Relaxed structures from a DFT study of F on Se's site in Bi2Se3 (R-3m)

They can include metastable forms and reference structures, such as a clean host or a free molecule. Learned potentials proposed many of the starting structures, and made any amorphous part.

A periodic cell (Bi20FSe29, charge +1), relaxed in r2SCAN+rVV10 with forces of up to 0.13 eV/Å left:
50
Lattice="-10.3616 3.5894 0 -4.1447 -4.7858 -9.76 -6.217 -5.9823 9.76" pbc="T T T"
F -14.503 -1.179 -8.985
Bi -8.315 -2.382 -7.849
Bi -12.52 -2.344 -7.837
Se -6.234 -3.572 -6.256
Se -10.46 -3.514 -6.315
Se -12.44 0.023 -6.259
Se -14.515 -3.589 -6.246
Se -12.454 -4.783 -3.469
Se -8.318 -4.768 -3.493
Se -14.528 -1.224 -3.48
Se -6.225 -1.203 -3.467
Se -16.685 -4.866 -3.45
Se -10.359 -1.083 -3.448
Bi -18.665 -5.995 -1.958
Bi -10.36 1.207 -1.965
Bi -14.477 -5.99 -1.867
Bi -10.368 -5.965 -1.935
Bi -6.261 -5.959 -1.917
Bi -12.468 -2.383 -1.898
Bi -8.273 -2.387 -1.896
Bi -4.141 -2.401 -1.934
Se -16.581 -7.166 0.004
Se -12.46 -7.181 -0.016
Se -8.291 -7.184 -0.009
Se -14.505 -3.589 -0.016
Se -10.362 -3.588 0.002
Se -6.218 -3.595 -0.006
Se -12.424 0.002 -0.006
Se -8.271 0.006 -0.009
Se -4.143 -0.007 -0.01
Bi -10.368 -8.46 1.925
Bi -16.578 -4.773 1.938
Bi -12.417 -4.815 1.921
Bi -8.283 -4.81 1.922
Bi -10.348 -1.216 1.936
Bi -6.219 -1.168 1.92
Bi -2.003 -1.147 1.929
Bi -14.462 -1.179 1.95
Se -10.361 -6.082 3.443
Se -4.06 -2.324 3.447
Se -14.501 -5.978 3.469
Se -6.193 -5.952 3.481
Se -12.396 -2.403 3.492
Se -8.27 -2.393 3.471
Se -8.291 -7.2 6.242
Se -6.216 -3.584 6.24
Se -10.229 -3.682 6.33
Se -14.477 -3.614 6.25
Bi -8.253 -4.811 7.814
Bi -12.43 -4.817 7.877

A periodic cell (Bi20FSe29, charge -1), relaxed in r2SCAN+rVV10:
50
Lattice="-10.3616 3.5894 0 -4.1447 -4.7858 -9.76 -6.217 -5.9823 9.76" pbc="T T T"
F -14.501 -1.173 -8.717
Bi -8.314 -2.385 -7.884
Bi -12.492 -2.361 -7.811
Se -6.258 -3.558 -6.251
Se -10.391 -3.549 -6.317
Se -14.518 -3.615 -6.244
Se -12.399 0.017 -6.235
Se -12.419 -4.787 -3.474
Se -8.289 -4.803 -3.47
Se -14.511 -1.213 -3.472
Se -6.221 -1.183 -3.471
Se -16.619 -4.843 -3.42
Se -10.363 -1.17 -3.416
Bi -14.525 -6.007 -1.955
Bi -18.919 -6.136 -1.92
Bi -10.373 -5.977 -1.931
Bi -6.238 -6.045 -1.938
Bi -12.404 -2.359 -1.935
Bi -8.317 -2.355 -1.933
Bi -4.152 -2.398 -1.923
Bi -10.364 1.518 -1.915
Se -16.63 -7.168 -0.002
Se -12.4 -7.228 -0.011
Se -8.299 -7.227 -0.006
Se -14.499 -3.593 0.025
Se -10.356 -3.608 -0.014
Se -6.191 -3.583 0
Se -12.42 0.034 -0.008
Se -8.326 0.033 0.004
Se -4.125 0.008 -0.029
Bi -16.572 -4.784 1.907
Bi -12.43 -4.816 1.901
Bi -8.274 -4.817 1.9
Bi -14.466 -1.186 1.897
Bi -10.35 -1.197 1.91
Bi -6.216 -1.176 1.878
Bi -10.36 -8.427 1.965
Bi -2.021 -1.157 1.96
Se -8.28 -2.394 3.447
Se -14.494 -5.985 3.461
Se -10.346 -6.011 3.466
Se -6.2 -5.964 3.453
Se -12.413 -2.411 3.467
Se -4.108 -2.341 3.45
Se -8.31 -7.181 6.198
Se -14.514 -3.599 6.193
Se -6.229 -3.59 6.192
Se -10.335 -3.627 6.347
Bi -12.399 -4.759 7.838
Bi -8.029 -4.934 7.852

A periodic cell (Bi20FSe29, charge +1), relaxed in r2SCAN+rVV10:
50
Lattice="-10.3616 3.5894 0 -4.1447 -4.7858 -9.76 -6.217 -5.9823 9.76" pbc="T T T"
Bi -12.424 -2.394 -7.871
Bi -8.278 -2.37 -7.842
Se -14.494 -3.552 -6.277
Se -10.33 -3.568 -6.305
Se -6.154 -3.561 -6.27
Se -12.465 -0.008 -6.287
Se -16.575 -4.776 -3.501
Se -12.45 -4.762 -3.511
Se -8.276 -4.798 -3.509
Se -10.397 -1.205 -3.494
Se -6.202 -1.214 -3.508
F -14.483 -1.183 -2.604
Bi -18.652 -5.994 -1.992
Bi -14.509 -5.987 -1.966
Bi -10.388 -5.981 -2.011
Bi -8.289 -2.374 -1.986
Bi -10.36 1.2 -1.954
Bi -6.244 -5.986 -1.878
Bi -12.428 -2.394 -1.866
Bi -4.147 -2.375 -1.866
Se -8.179 -7.106 -0.119
Se -10.475 -3.53 -0.103
Se -4.146 -0.115 -0.107
Se -16.56 -7.19 -0.016
Se -12.423 -7.185 -0.045
Se -14.522 -3.608 -0.002
Se -6.244 -3.582 -0.006
Se -12.427 0.009 0.01
Se -8.284 -0.007 -0.019
Bi -10.378 -8.394 1.921
Bi -16.59 -4.811 1.907
Bi -12.426 -4.788 1.91
Bi -14.494 -1.188 1.918
Bi -10.351 -1.172 1.938
Bi -6.216 -1.198 1.923
Bi -2.044 -1.202 1.92
Bi -8.261 -4.778 1.956
Se -14.511 -6.01 3.462
Se -10.357 -5.976 3.459
Se -6.242 -5.971 3.466
Se -12.433 -2.39 3.468
Se -8.276 -2.379 3.487
Se -4.12 -2.376 3.465
Se -14.522 -3.609 6.222
Se -10.366 -3.605 6.234
Se -6.213 -3.604 6.217
Se -8.31 -7.217 6.266
Bi -12.446 -4.785 7.773
Bi -8.28 -4.786 7.771
Se -16.563 -2.382 9.731

A periodic cell (Bi20FSe29, charge -1), relaxed in r2SCAN+rVV10 with forces of up to 0.13 eV/Å left:
50
Lattice="-10.3616 3.5894 0 -4.1447 -4.7858 -9.76 -6.217 -5.9823 9.76" pbc="T T T"
Bi -12.413 -2.4 -7.856
Bi -8.262 -2.419 -7.847
Se -14.487 -3.561 -6.294
Se -10.347 -3.598 -6.295
Se -6.177 -3.601 -6.306
Se -12.441 -0.007 -6.27
Se -16.571 -4.784 -3.493
Se -12.438 -4.756 -3.481
Se -8.291 -4.828 -3.473
Se -10.394 -1.23 -3.49
Se -6.209 -1.188 -3.471
F -4.984 -4.29 -3.107
Bi -4.17 -2.447 -1.959
Bi -12.61 -2.296 -2.03
Bi -18.644 -5.982 -1.948
Bi -14.501 -5.962 -1.942
Bi -10.382 -5.955 -1.927
Bi -6.16 -5.943 -1.95
Bi -8.323 -2.407 -1.943
Bi -10.387 1.175 -1.946
Se -4.147 -0.049 -0.053
Se -16.557 -7.163 0.005
Se -12.438 -7.191 -0.002
Se -8.208 -7.162 -0.039
Se -14.49 -3.599 0.013
Se -10.331 -3.578 0.003
Se -6.184 -3.6 0.006
Se -12.419 -0.016 -0.01
Se -8.278 -0.004 -0.013
Bi -10.318 -8.369 1.9
Bi -16.566 -4.774 1.935
Bi -12.429 -4.79 1.907
Bi -8.335 -4.752 1.875
Bi -14.523 -1.215 1.939
Bi -10.365 -1.211 1.908
Bi -6.211 -1.212 1.921
Bi -2.05 -1.214 1.91
Se -14.463 -5.994 3.469
Se -10.347 -5.984 3.469
Se -6.193 -5.971 3.486
Se -12.409 -2.393 3.483
Se -8.279 -2.378 3.48
Se -4.129 -2.388 3.472
Se -8.292 -7.193 6.258
Se -14.511 -3.61 6.27
Se -10.355 -3.589 6.265
Se -6.211 -3.577 6.283
Bi -12.435 -4.779 7.823
Bi -8.297 -4.795 7.817
Se -16.571 -2.399 9.738

A periodic cell (Bi20FSe29, charge +1), relaxed in r2SCAN+rVV10 with forces of up to 0.16 eV/Å left:
50
Lattice="-10.3616 3.5894 0 -4.1447 -4.7858 -9.76 -6.217 -5.9823 9.76" pbc="T T T"
Bi -12.415 -2.368 -7.883
Bi -8.265 -2.336 -7.824
Se -6.159 -3.554 -6.271
Se -14.488 -3.528 -6.285
Se -10.331 -3.535 -6.305
Se -12.46 0.007 -6.281
Se -12.433 -4.751 -3.505
Se -8.254 -4.771 -3.507
Se -16.565 -4.75 -3.506
Se -10.396 -1.183 -3.5
Se -6.208 -1.167 -3.512
F -14.53 -1.437 -2.668
Bi -18.642 -5.958 -1.984
Bi -14.5 -5.967 -1.971
Bi -10.356 -5.954 -2.002
Bi -8.29 -2.354 -1.987
Bi -10.363 1.22 -1.96
Bi -6.206 -5.973 -1.877
Bi -12.436 -2.389 -1.874
Bi -4.146 -2.281 -1.874
Se -8.195 -7.107 -0.08
Se -10.458 -3.519 -0.093
Se -4.141 -0.102 -0.139
Se -10.343 -10.725 -0.042
Se -16.556 -7.157 -0.014
Se -12.416 -7.162 -0.049
Se -14.511 -3.598 0.013
Se -6.232 -3.551 -0.007
Se -12.432 0.033 -0.008
Se -8.283 0.025 -0.033
Bi -10.365 -8.374 1.915
Bi -16.595 -4.784 1.912
Bi -12.412 -4.768 1.921
Bi -8.254 -4.761 1.944
Bi -14.493 -1.168 1.911
Bi -6.217 -1.174 1.922
Bi -2.033 -1.184 1.915
Bi -10.348 -1.142 1.922
Se -14.504 -5.988 3.473
Se -10.339 -5.955 3.459
Se -6.233 -5.943 3.465
Se -12.423 -2.363 3.46
Se -8.274 -2.351 3.473
Se -4.115 -2.35 3.453
Se -14.524 -3.568 6.215
Se -10.361 -3.569 6.221
Se -6.192 -3.571 6.209
Se -8.309 -7.173 6.261
Bi -12.453 -4.734 7.756
Bi -8.259 -4.738 7.758

A periodic cell (Bi38FSe56, charge +1), relaxed in r2SCAN+rVV10:
95
Lattice="-4.1447 9.5717 -9.76 -14.5063 3.5894 0 -4.1447 11.9646 9.76" pbc="T T T"
Bi -16.598 11.955 -7.862
Bi -12.423 11.967 -7.854
Bi -8.29 11.962 -7.83
Se -4.134 7.217 -6.266
Se -14.512 10.75 -6.288
Se -10.36 10.781 -6.278
Se -6.188 10.774 -6.267
Se -16.574 14.357 -6.287
Se -12.464 14.361 -6.28
Se -8.299 14.363 -6.256
Se -10.355 5.99 -3.516
Se -6.206 6.013 -3.481
Se -16.594 9.6 -3.478
Se -12.447 9.587 -3.524
Se -8.263 9.586 -3.482
Se -14.539 13.167 -3.479
Se -10.362 13.182 -3.508
Se -6.206 13.158 -3.477
Se -16.597 16.736 -3.474
Se -12.445 16.758 -3.495
Se -8.304 16.761 -3.504
F -4.136 9.603 -2.599
Bi -12.43 4.794 -1.955
Bi -8.288 4.775 -1.977
Bi -14.514 8.369 -1.971
Bi -10.381 8.4 -1.98
Bi -12.429 11.989 -1.967
Bi -6.235 15.566 -1.962
Bi -16.561 19.154 -1.957
Bi -4.146 4.794 -1.94
Bi -8.298 11.982 -1.942
Bi -14.505 15.567 -1.934
Bi -10.364 15.567 -1.932
Bi -12.432 19.148 -1.93
Bi -8.291 19.154 -1.942
Bi -6.248 8.37 -1.839
Bi -16.572 11.971 -1.841
Bi -18.65 15.583 -1.839
Se -8.203 7.244 -0.093
Se -14.617 10.838 -0.091
Se -18.654 17.842 -0.08
Se -14.495 3.599 -0.012
Se -10.348 3.611 -0.018
Se -6.218 3.593 0.009
Se -2.065 3.6 -0.003
Se -12.428 7.198 -0.032
Se -4.157 7.177 0.026
Se -10.384 10.78 -0.016
Se -6.242 10.784 0.025
Se -16.584 14.368 0.027
Se -12.439 14.358 -0.001
Se -8.294 14.382 0.007
Se -14.516 17.952 0.005
Se -10.364 17.952 0.006
Se -20.723 21.53 -0.006
Se -16.582 21.529 -0.011
Se -12.433 21.548 0
Bi -14.526 5.994 1.904
Bi -10.409 5.951 1.935
Bi -12.42 9.564 1.934
Bi -8.298 9.607 1.936
Bi -10.378 13.176 1.915
Bi -12.431 16.762 1.93
Bi -8.298 16.756 1.939
Bi -14.503 20.342 1.927
Bi -10.359 20.348 1.933
Bi -6.216 5.98 1.954
Bi -16.602 9.573 1.95
Bi -4.156 9.579 1.963
Bi -14.516 13.181 1.956
Bi -6.237 13.169 1.957
Bi -16.571 16.751 1.961
Bi -18.653 20.37 1.952
Se -14.504 8.383 3.474
Se -10.404 8.383 3.474
Se -6.249 8.386 3.5
Se -16.587 11.97 3.504
Se -12.438 11.959 3.48
Se -8.306 11.974 3.497
Se -18.663 15.565 3.506
Se -14.505 15.561 3.507
Se -10.366 15.559 3.492
Se -6.217 15.57 3.494
Se -16.584 19.157 3.491
Se -12.427 19.154 3.489
Se -18.655 17.945 6.248
Se -14.508 10.77 6.259
Se -10.352 10.777 6.262
Se -6.224 10.772 6.267
Se -12.431 14.348 6.25
Se -16.583 14.357 6.26
Se -8.289 14.366 6.264
Bi -14.508 13.16 7.813
Bi -10.356 13.169 7.825
Bi -6.219 13.169 7.818

A periodic cell (Bi38FSe56, charge +1), relaxed in r2SCAN+rVV10:
95
Lattice="-4.1447 9.5717 -9.76 -14.5063 3.5894 0 -4.1447 11.9646 9.76" pbc="T T T"
Bi -16.602 11.948 -7.864
Bi -12.423 11.946 -7.863
Bi -8.285 11.943 -7.835
Se -4.133 7.191 -6.3
Se -14.51 10.715 -6.318
Se -10.357 10.756 -6.307
Se -6.187 10.754 -6.286
Se -16.575 14.332 -6.28
Se -12.457 14.333 -6.301
Se -8.295 14.336 -6.268
Se -10.35 5.988 -3.484
Se -12.435 9.572 -3.487
Se -10.358 13.164 -3.481
Se -6.21 13.174 -3.46
Se -12.44 16.746 -3.464
Se -16.588 16.759 -3.457
Se -8.311 16.765 -3.487
Se -6.191 5.996 -3.446
Se -16.589 9.576 -3.447
Se -8.242 9.573 -3.45
Se -14.539 13.149 -3.446
F -4.169 9.327 -2.611
Bi -10.355 8.395 -1.954
Bi -6.241 15.583 -1.958
Bi -16.541 19.175 -1.957
Bi -12.416 4.795 -1.936
Bi -8.278 4.777 -1.95
Bi -4.13 4.778 -1.911
Bi -14.498 8.361 -1.945
Bi -12.421 11.978 -1.948
Bi -8.281 11.97 -1.923
Bi -14.504 15.556 -1.922
Bi -10.358 15.554 -1.923
Bi -12.428 19.144 -1.924
Bi -8.28 19.159 -1.933
Bi -6.212 8.345 -1.812
Bi -16.576 11.937 -1.825
Bi -18.643 15.64 -1.847
Se -14.595 10.81 -0.054
Se -18.658 17.811 -0.121
Se -14.49 3.593 -0.004
Se -10.347 3.59 -0.013
Se -6.218 3.581 0.017
Se -2.056 3.585 0.012
Se -4.144 7.144 0.048
Se -12.429 7.188 -0.024
Se -8.235 7.21 -0.04
Se -10.374 10.773 -0.012
Se -6.222 10.777 0.02
Se -16.591 14.355 0.014
Se -12.44 14.354 -0.007
Se -8.292 14.366 -0.002
Se -14.512 17.944 -0.009
Se -10.362 17.945 -0.008
Se -20.721 21.529 -0.013
Se -16.58 21.524 -0.014
Se -12.43 21.535 -0.007
Bi -10.396 5.943 1.924
Bi -14.514 5.975 1.917
Bi -12.42 9.547 1.921
Bi -8.3 9.59 1.926
Bi -4.158 9.562 1.943
Bi -6.247 13.148 1.936
Bi -14.527 13.17 1.933
Bi -10.38 13.166 1.897
Bi -16.57 16.732 1.933
Bi -8.295 16.739 1.912
Bi -12.438 16.758 1.906
Bi -14.51 20.323 1.903
Bi -10.365 20.332 1.917
Bi -18.656 20.357 1.931
Bi -6.214 5.962 1.958
Bi -16.596 9.549 1.953
Se -12.441 11.953 3.442
Se -14.487 8.367 3.466
Se -10.386 8.371 3.453
Se -6.245 8.377 3.48
Se -16.579 11.958 3.482
Se -8.305 11.971 3.477
Se -18.655 15.557 3.469
Se -14.504 15.56 3.472
Se -10.367 15.556 3.451
Se -6.208 15.558 3.46
Se -16.584 19.139 3.456
Se -12.429 19.143 3.46
Se -14.509 10.774 6.278
Se -10.344 10.783 6.264
Se -6.221 10.774 6.295
Se -16.576 14.364 6.282
Se -12.428 14.354 6.277
Se -8.286 14.359 6.3
Se -18.648 17.939 6.278
Bi -14.498 13.162 7.824
Bi -10.352 13.168 7.837
Bi -6.205 13.169 7.838

A periodic cell (Bi20FSe29, charge +1), relaxed in HSE06:
50
Lattice="-10.3616 3.5894 0 -4.1447 -4.7858 -9.76 -6.217 -5.9823 9.76" pbc="T T T"
Bi -12.423 -2.392 -7.887
Bi -8.282 -2.359 -7.86
Se -10.328 -3.566 -6.354
Se -14.488 -3.567 -6.329
Se -6.162 -3.56 -6.335
Se -12.444 0.003 -6.348
Se -16.58 -4.786 -3.457
Se -12.452 -4.771 -3.462
Se -8.286 -4.795 -3.455
Se -6.209 -1.206 -3.465
Se -10.394 -1.208 -3.44
F -14.487 -1.18 -2.573
Bi -18.651 -5.99 -1.975
Bi -10.391 -5.978 -1.993
Bi -8.289 -2.37 -1.969
Bi -14.513 -5.985 -1.946
Bi -6.257 -5.996 -1.853
Bi -10.362 1.203 -1.942
Bi -12.424 -2.401 -1.839
Bi -4.146 -2.361 -1.847
Se -8.179 -7.107 -0.118
Se -10.482 -3.524 -0.102
Se -4.145 -0.119 -0.106
Se -16.56 -7.189 -0.013
Se -12.418 -7.185 -0.045
Se -14.522 -3.611 0.002
Se -6.245 -3.581 -0.007
Se -12.425 0.01 0.015
Se -8.289 -0.006 -0.017
Bi -10.38 -8.4 1.914
Bi -16.577 -4.811 1.885
Bi -12.428 -4.796 1.89
Bi -8.253 -4.781 1.939
Bi -14.496 -1.19 1.901
Bi -10.35 -1.177 1.922
Bi -6.216 -1.201 1.906
Bi -2.033 -1.209 1.909
Se -14.514 -6.013 3.421
Se -10.351 -5.971 3.41
Se -6.249 -5.974 3.423
Se -12.436 -2.397 3.414
Se -8.276 -2.384 3.438
Se -4.117 -2.376 3.422
Se -8.303 -7.204 6.307
Se -14.523 -3.602 6.269
Se -10.369 -3.605 6.284
Se -6.211 -3.605 6.263
Bi -12.449 -4.784 7.79
Bi -8.283 -4.782 7.788
Se -16.561 -2.379 9.731

A periodic cell (Bi20FSe29, net moment 1 μB), relaxed in HSE06:
50
Lattice="-10.3616 3.5894 0 -4.1447 -4.7858 -9.76 -6.217 -5.9823 9.76" pbc="T T T"
Bi -12.422 -2.397 -7.897
Bi -8.274 -2.391 -7.872
Se -10.343 -3.581 -6.36
Se -14.492 -3.553 -6.331
Se -6.155 -3.569 -6.345
Se -12.44 0 -6.341
Se -6.197 -1.214 -3.459
Se -16.581 -4.767 -3.444
Se -12.446 -4.764 -3.45
Se -8.267 -4.798 -3.448
Se -10.378 -1.213 -3.446
F -14.467 -1.193 -2.584
Bi -18.66 -5.986 -1.964
Bi -10.383 -5.982 -1.978
Bi -8.285 -2.377 -1.961
Bi -14.513 -5.977 -1.94
Bi -6.235 -5.977 -1.862
Bi -4.154 -2.382 -1.856
Bi -10.364 1.2 -1.934
Bi -12.42 -2.396 -1.841
Se -8.192 -7.119 -0.112
Se -10.454 -3.527 -0.097
Se -4.157 -0.099 -0.104
Se -16.562 -7.184 -0.018
Se -12.424 -7.185 -0.043
Se -14.502 -3.6 0.001
Se -6.238 -3.587 -0.001
Se -12.43 0.003 0.014
Se -8.294 -0.003 -0.017
Bi -10.352 -8.382 1.885
Bi -16.58 -4.813 1.883
Bi -12.43 -4.799 1.887
Bi -8.271 -4.78 1.927
Bi -14.499 -1.19 1.906
Bi -10.354 -1.176 1.917
Bi -6.22 -1.199 1.901
Bi -2.039 -1.198 1.9
Se -14.5 -6.004 3.399
Se -10.35 -5.981 3.417
Se -6.253 -5.968 3.414
Se -12.438 -2.394 3.417
Se -8.293 -2.385 3.433
Se -4.133 -2.369 3.413
Se -8.318 -7.215 6.321
Se -14.531 -3.604 6.279
Se -10.375 -3.596 6.288
Se -6.222 -3.601 6.281
Bi -12.448 -4.781 7.797
Bi -8.296 -4.782 7.805
Se -6.212 -5.975 9.727

A periodic cell (Bi20FSe29, charge -1), relaxed in HSE06:
50
Lattice="-10.3616 3.5894 0 -4.1447 -4.7858 -9.76 -6.217 -5.9823 9.76" pbc="T T T"
Bi -12.418 -2.397 -7.868
Bi -8.257 -2.411 -7.867
Se -14.484 -3.575 -6.354
Se -10.344 -3.6 -6.355
Se -6.178 -3.604 -6.363
Se -12.428 0.005 -6.337
Se -16.569 -4.784 -3.439
Se -12.445 -4.755 -3.429
Se -8.303 -4.819 -3.41
Se -10.41 -1.232 -3.442
Se -6.214 -1.182 -3.417
F -5.006 -4.277 -3.084
Bi -12.596 -2.308 -1.986
Bi -18.647 -5.972 -1.93
Bi -14.505 -5.961 -1.923
Bi -10.387 -5.95 -1.909
Bi -6.168 -5.937 -1.931
Bi -8.334 -2.394 -1.928
Bi -4.183 -2.448 -1.94
Bi -10.392 1.172 -1.932
Se -4.141 -0.047 -0.053
Se -16.563 -7.164 0.005
Se -12.435 -7.192 -0.004
Se -8.21 -7.16 -0.034
Se -14.496 -3.6 0.014
Se -10.298 -3.594 0.027
Se -6.189 -3.602 0.011
Se -12.416 -0.012 -0.013
Se -8.28 -0.003 -0.008
Bi -10.321 -8.37 1.885
Bi -16.554 -4.77 1.911
Bi -12.428 -4.797 1.883
Bi -8.332 -4.756 1.86
Bi -14.518 -1.218 1.919
Bi -10.37 -1.22 1.888
Bi -6.207 -1.217 1.902
Bi -2.044 -1.222 1.891
Se -14.459 -5.993 3.417
Se -10.342 -5.98 3.419
Se -6.172 -5.978 3.434
Se -12.408 -2.407 3.428
Se -8.275 -2.378 3.424
Se -4.129 -2.391 3.421
Se -8.296 -7.188 6.315
Se -14.512 -3.605 6.325
Se -10.353 -3.593 6.317
Se -6.217 -3.572 6.338
Bi -12.438 -4.779 7.842
Bi -8.297 -4.792 7.836
Se -16.567 -2.399 9.736

A periodic cell (Bi20FSe29, charge +1), relaxed in DD-RSH-CAM:
50
Lattice="-10.3616 3.5894 0 -4.1447 -4.7858 -9.76 -6.217 -5.9823 9.76" pbc="T T T"
Bi -12.423 -2.392 -7.881
Bi -8.28 -2.363 -7.855
Se -14.488 -3.565 -6.314
Se -10.328 -3.565 -6.337
Se -6.159 -3.559 -6.317
Se -12.445 0.004 -6.33
Se -16.581 -4.783 -3.472
Se -12.453 -4.768 -3.476
Se -8.282 -4.798 -3.471
Se -10.397 -1.211 -3.454
Se -6.205 -1.209 -3.48
F -14.487 -1.18 -2.574
Bi -18.65 -5.99 -1.981
Bi -14.513 -5.984 -1.952
Bi -10.39 -5.978 -2
Bi -8.289 -2.371 -1.975
Bi -6.246 -5.99 -1.861
Bi -4.146 -2.372 -1.855
Bi -10.363 1.203 -1.947
Bi -12.434 -2.395 -1.847
Se -8.176 -7.104 -0.123
Se -10.486 -3.522 -0.108
Se -4.145 -0.124 -0.112
Se -16.559 -7.19 -0.013
Se -12.418 -7.185 -0.046
Se -14.522 -3.613 0.005
Se -6.247 -3.58 -0.004
Se -12.423 0.011 0.018
Se -8.288 -0.006 -0.018
Bi -10.377 -8.398 1.919
Bi -16.578 -4.81 1.891
Bi -12.428 -4.796 1.896
Bi -8.256 -4.78 1.944
Bi -14.496 -1.19 1.907
Bi -10.349 -1.177 1.928
Bi -6.216 -1.2 1.911
Bi -2.033 -1.207 1.914
Se -14.514 -6.013 3.436
Se -10.352 -5.97 3.428
Se -6.25 -5.972 3.438
Se -12.435 -2.396 3.43
Se -4.117 -2.375 3.439
Se -8.275 -2.382 3.454
Se -6.21 -3.607 6.246
Se -8.306 -7.208 6.292
Se -14.524 -3.605 6.253
Se -10.369 -3.606 6.267
Bi -12.449 -4.785 7.784
Bi -8.283 -4.783 7.781
Se -16.561 -2.379 9.731

A periodic cell (Bi20FSe29, net moment 1 μB), relaxed in DD-RSH-CAM:
50
Lattice="-10.3616 3.5894 0 -4.1447 -4.7858 -9.76 -6.217 -5.9823 9.76" pbc="T T T"
Bi -12.423 -2.397 -7.89
Bi -8.273 -2.394 -7.865
Se -14.492 -3.552 -6.316
Se -10.342 -3.58 -6.343
Se -6.153 -3.568 -6.327
Se -12.44 0.001 -6.323
Se -16.581 -4.764 -3.459
Se -12.447 -4.761 -3.464
Se -8.264 -4.801 -3.463
Se -10.38 -1.216 -3.461
Se -6.193 -1.216 -3.475
F -14.467 -1.194 -2.586
Bi -18.659 -5.985 -1.971
Bi -10.383 -5.982 -1.985
Bi -8.284 -2.378 -1.968
Bi -14.513 -5.976 -1.946
Bi -6.224 -5.972 -1.872
Bi -12.43 -2.391 -1.851
Bi -4.154 -2.394 -1.866
Bi -10.365 1.199 -1.94
Se -8.189 -7.116 -0.116
Se -10.457 -3.525 -0.102
Se -4.157 -0.103 -0.108
Se -16.561 -7.185 -0.017
Se -12.424 -7.186 -0.043
Se -14.502 -3.602 0.003
Se -6.239 -3.587 0.002
Se -12.429 0.004 0.016
Se -8.294 -0.003 -0.018
Bi -10.35 -8.38 1.89
Bi -16.581 -4.812 1.889
Bi -12.429 -4.799 1.893
Bi -8.274 -4.778 1.931
Bi -14.5 -1.19 1.912
Bi -10.355 -1.176 1.923
Bi -6.22 -1.199 1.907
Bi -2.039 -1.196 1.907
Se -14.5 -6.003 3.414
Se -10.35 -5.98 3.436
Se -6.254 -5.967 3.431
Se -12.439 -2.392 3.434
Se -8.293 -2.383 3.449
Se -4.133 -2.368 3.43
Se -8.321 -7.218 6.305
Se -14.533 -3.606 6.262
Se -10.375 -3.596 6.27
Se -6.222 -3.602 6.264
Bi -12.449 -4.782 7.79
Bi -8.296 -4.783 7.798
Se -6.212 -5.974 9.727

A periodic cell (Bi20FSe29, charge -1), relaxed in DD-RSH-CAM with forces of up to 0.13 eV/Å left:
50
Lattice="-10.3616 3.5894 0 -4.1447 -4.7858 -9.76 -6.217 -5.9823 9.76" pbc="T T T"
Bi -12.417 -2.397 -7.862
Bi -8.255 -2.416 -7.86
Se -14.483 -3.573 -6.34
Se -10.344 -3.601 -6.34
Se -6.176 -3.606 -6.343
Se -12.428 0.006 -6.321
Se -16.569 -4.78 -3.452
Se -10.413 -1.234 -3.457
Se -12.446 -4.751 -3.443
Se -8.3 -4.819 -3.428
Se -6.212 -1.188 -3.435
F -5.007 -4.278 -3.085
Bi -4.182 -2.457 -1.951
Bi -12.6 -2.304 -1.993
Bi -18.647 -5.971 -1.936
Bi -14.506 -5.963 -1.927
Bi -10.384 -5.95 -1.916
Bi -6.163 -5.933 -1.94
Bi -8.33 -2.395 -1.934
Bi -10.392 1.174 -1.937
Se -4.141 -0.053 -0.057
Se -16.562 -7.165 0.005
Se -12.434 -7.191 -0.005
Se -8.207 -7.157 -0.038
Se -14.493 -3.599 0.012
Se -10.307 -3.589 0.022
Se -6.191 -3.602 0.011
Se -12.416 -0.015 -0.013
Se -8.281 -0.003 -0.008
Bi -10.321 -8.369 1.891
Bi -16.554 -4.771 1.917
Bi -12.428 -4.797 1.891
Bi -8.332 -4.756 1.866
Bi -14.517 -1.217 1.925
Bi -10.37 -1.218 1.895
Bi -6.207 -1.216 1.908
Bi -2.043 -1.22 1.898
Se -14.461 -5.993 3.432
Se -10.341 -5.979 3.435
Se -6.175 -5.974 3.449
Se -12.409 -2.405 3.445
Se -8.276 -2.377 3.439
Se -4.128 -2.39 3.436
Se -8.3 -7.191 6.3
Se -14.512 -3.607 6.31
Se -10.354 -3.594 6.3
Se -6.218 -3.573 6.322
Bi -12.437 -4.782 7.835
Bi -8.297 -4.792 7.831
Se -16.567 -2.399 9.735
